Calculated properties

Task: estimate the HSE result for a (010) slab of orthorhombic Lu2ZrO5 (Cmcm) (slab thickness = 10.9 Å).
Answer: calculated smallest direct gap 4.402 eV

Task: estimate the HSE06+D3(BJ) result for an atomically thin sheet of monoclinic Sb2Te5 (C2/m) (2 monolayers).
Answer: calculated smallest direct gap 1.100 eV

Q: What does HSE give for the (010) surface of Ga2Al2AsSb3 (Cm) (6.4 Å film)?
A: The calculated smallest direct gap is 0.825 eV.

Task: estimate the HSE result for a (100) slab of tetragonal Sr4CaS5 (I4/mmm) (slab thickness = 4.2 Å).
Answer: calculated smallest direct gap 3.571 eV

Q: What does vdW-DF-cx give for a (100) slab of tetragonal yttrium tantalate (I41md) (slab thickness = 10.4 Å)?
A: The calculated smallest direct gap is 2.911 eV.
Measurements on bulk YTaO4 (C2/c) find a band gap of 5.0 eV (transmittance).

Q: What does HSE06+D3 give for an atomically thin sheet of CdI2-type silicon disulfide (P-3m1) (2 monolayers)?
A: The calculated smallest direct gap is 2.945 eV.

Task: estimate the HSE result for trigonal Pb2Bi2S5 (P-3m1).
Answer: calculated smallest direct gap 1.297 eV

Task: estimate the HSE result for trigonal Li6NCl3 (P-3m1).
Answer: calculated smallest direct gap 3.341 eV

Q: What does HSE06+D3 give for an atomically thin sheet of monoclinic InAt3 (C2/m) (number of layers: 1)?
A: The calculated smallest direct gap is 2.364 eV and the hole mass (harmonic mean over directions) is 0.477 m_e.

Task: estimate the HSE result for the (110) surface of Sr3Pd2As3 (Cmcm) (8.1 Å film) (remark: doubtful: the gap is so narrow that the bands may be crossed or inverted).
Answer: calculated smallest direct gap 0.098 eV

Task: estimate the LAK result for a (10-10) slab of rhombohedral sodium azide (R-3m) (slab thickness = 6.3 Å).
Answer: calculated smallest direct gap 2.708 eV

Task: estimate the HSE result for a (11-20) slab of trigonal SrMg2P2 (P-3m1) (slab thickness = 10.7 Å).
Answer: calculated smallest direct gap 2.141 eV

Task: estimate the HSE result for the (010) surface of Cs2Tl3Cl5 (C2/m) (4.6 Å film).
Answer: calculated smallest direct gap 4.828 eV

Task: estimate the HSE12s+SOC result for a (11-20) slab of rhombohedral LaTlSeTe (R3m) (slab thickness = 6.7 Å).
Answer: calculated smallest direct gap 1.641 eV

Q: What does HSE give for trigonal Be3ZnCd2Se3Te3 (P31m)?
A: The calculated smallest direct gap is 2.342 eV.

Q: What does HISS give for a thin film exposing the (010) face of Tl4InI5 (thickness: approx. 10 Å)?
A: The calculated smallest direct gap is 2.610 eV.